DFT results

PBE+D3(BJ) run on Cd2AsI (P3m1) finished: enthalpy of formation = -0.3 eV per atom
HSE06@PBE run on tetragonal InBP₂ (P-4m2, No. 115) finished: computed direct band gap = 1.165 eV
LDA run on tetragonal lead titanium vanadium oxide Pb₂TiVO₆ (P4/mmm, No. 123) finished: a-axis lattice constant = 3.847 Å, cell length c = 7.707 Å, mass density = 8.871 g/cm³, average nearest-neighbor distance = 2.073 Å
GFN1-xTB (tight binding) run on wurtzite InN, under 3 GPa pressure (remark: without LO-TO splitting) finished: highest optical phonon frequency at Γ = 449 1/cm [observed: InN (F-43m): highest zone-centre phonon 457 cm⁻¹ (film, Raman scattering)]
PBEsol run on W2Se3Te, sheet (remark: doubtful) finished: ionization energy = 4.8 eV
r2SCAN run on trigonal GeSi₇C₈ (P3m1, No. 156), uniaxially strained by +2% along [0001] finished: computed direct band gap = 3.707 eV
LDA run on Ge3SiO8 (P2/m), -1% biaxial strain in the (100) plane finished: m_h* (harmonic average over directions) = 1.275 m_e
PBEsol run on monoclinic AgIn₂ intermetallic (C2/m, No. 12) finished: mean density of states in a window of roughly ±0.2 eV centred on E_F = 0.311 states/eV per atom, Fermi velocity averaged over the Fermi surface = 10.55 10⁵ m/s
PBE run on Sn3GeSi2N8 (Pm) (remark: doubtful) finished: m_h* (harmonic average over directions) = 1.579 m_e
PBE run on GaFeO3 (R32), +1.2% biaxial strain in the (11-20) plane (remark: not the ground state) finished: mean atomic volume = 10 Å3/atom
PBEsol run on tetragonal Ti₂PbGeO₆ (P4mm, No. 99) (remark: doubtful: it includes the strain energy of another functional's geometry) finished: enthalpy of formation = -2.3 eV per atom
MACE-MPA-0 (machine-learned potential) run on hexagonal indium scandium oxide InScO₃ (P6₃/mmc, No. 194), ε_biax = +1% in the (0001) plane, all other strains zero finished: strain energy E_s = 2.980 meV per atom, average in-plane stress (tensile positive) = 3.533 GPa
PBE run on monoclinic tantalum vanadium sulfide TaVS₅ (Pm, No. 6) finished: mean density of states in a window of roughly ±0.2 eV centred on E_F = 0.627 states/eV per atom, near-E_F spin polarization = 31.82 %, largest local spin magnetic moment μ_spin = 0.390 Bohr magnetons
GW (G₀W₀@PBEsol) run on α-GeSe (Pnma, No. 62) finished: computed energy band gap = 0.9 eV [observed: band gap 1.13 eV (single crystal, room-temperature absorption)]
LDA run on hexagonal Ru₅Co intermetallic (P-6m2, No. 187) finished: mean density of states in a window of roughly ±0.2 eV centred on E_F = 0.926 states/eV per atom, near-E_F spin polarization = 1.61 %, largest local spin magnetic moment μ_spin = 0.870 Bohr magnetons
PBEsol run on tetragonal In₃Te₂S (I4/mmm, No. 139), under 1.5 GPa pressure finished: mean atomic volume = 26 Å3/atom
revPBE+D3(BJ) run on rock-salt KF, uniaxially strained by +2% along [001] (remark: doubtful) finished: m_h* (harmonic average over directions) = 2.946 m_e
HSE06 run on hexagonal SbB₃N₄ (P-6m2, No. 187) finished: computed energy band gap = 0.0 eV
r2SCAN run on tetragonal magnesium lanthanum oxide MgLa₂O₄ (I4/mmm, No. 139), biaxially strained by +1.6% in the (001) plane finished: a-axis lattice constant = 3.950 Å, cell length c = 12.38 Å, mass density = 6.294 g/cm³, average nearest-neighbor distance = 2.131 Å, shortest center-to-vertex distance in the O coordination polyhedron = 1.975 Å, maximum distance from O to its first-shell neighbors = 2.298 Å
rSCAN run on trigonal PbSiC₂ (P3m1, No. 156) finished: enthalpy of formation = 0.8 eV per atom
PBEsol run on cubic vanadium nitride VN (Fm-3m, No. 225), fixed NbN cell finished: mean density of states in a window of roughly ±0.2 eV centred on E_F = 1.260 states/eV per atom, near-E_F spin polarization = 40.57 %, largest local spin magnetic moment μ_spin = 0.618 Bohr magnetons
MACE-MPA-0 (machine-learned potential) run on tetragonal tin lead zirconium oxide SnPbZr₂O₆ (P4/mmm, No. 123) finished: enthalpy of formation = -2.5 eV per atom
LDA run on hexagonal Lu₃NiGa₅ intermetallic (P-62m, No. 189) finished: mean density of states in a window of roughly ±0.2 eV centred on E_F = 0.278 states/eV per atom
PBE run on trigonal Cd₃SeTe₂ (P3m1, No. 156), ordered, space group P3m1, 33% unlike pairs finished: enthalpy of formation = -0.5 eV per atom